DFT results

formula & symmetry & case & expt. & functional & remark & result \\
\hline
monoclinic AuCdGaTe3 & Cm & - & - & MACE-MPA-0 (machine-learned potential) & - & atomic volume 33.1 Å^3/atom \\
rhombohedral In3AlSb2As2 & R3m & (0001) biaxial strain, ε = -2.4% & - & HSE06 & - & calculated E_g 0.00 eV \\
rhombohedral ordered Rb2S0.5Te0.5 & R-3m & - & - & r²SCAN & - & average electron effective mass 0.33 m_0 \\
monoclinic MgV2O6 (magnesium metavanadate) & C2/m & - & volume = 11.28 Å³/atom (diffraction) & GGA-PBEsol & - & atomic volume 13.2 Å^3/atom \\
monoclinic CdHg3SSe3 & Pm & - & - & HSE06 & - & calculated E_g 0.33 eV \\
monoclinic La3YO8 & Cm & - & - & vdW-DF-cx & doubtful: it includes the strain energy of another functional's geometry & mixing energy relative to LaO2 and YO2 in the Amm2 structure 1.267 meV atom⁻¹ \\
hexagonal BaTiAs2 & P63/mmc & (0001) biaxial strain, ε = +2.4% & - & SevenNet-0 (machine-learned potential) & without LO-TO splitting & maximum zone-center phonon frequency (no LO-TO splitting) 216 cm^-1 \\
SrPtZn2 & R-3m & on the lattice of SrPtAl2 & - & r²SCAN & - & mean density of states in a window of roughly ±0.2 eV centred on E_F 0.443 states/eV per atom; average v_F 6.223 10⁵ m/s; direction-averaged Drude plasma frequency 5.261 eV; ħω_p,ab 6.261 eV; Drude plasma frequency for light polarized along c 2.155 eV; product of resistivity and electron mean free path, averaged over directions 14.66 10⁻¹⁶ Ω m² \\
MgRh2In & Fm-3m & - & - & PBEsol+D3(BJ)-ATM & - & lowest zone-centre optic mode frequency (negative when imaginary) 177.4 cm^-1 \\
SiGe4C & P3m1 & +2.25% uniaxial strain along [1-100], other dimensions held & - & GGA-PBEsol & without LO-TO splitting & maximum zone-center phonon frequency (no LO-TO splitting) 627 cm^-1 \\
Rb5NaSOTe & P4mm & - & - & GGA-PBEsol & doubtful & ε(0) 8.6 \\
tetragonal FePt2Ni & P4/mmm & - & - & GGA-PBEsol & - & magnetic moment per atom 1.17 μ_B/atom \\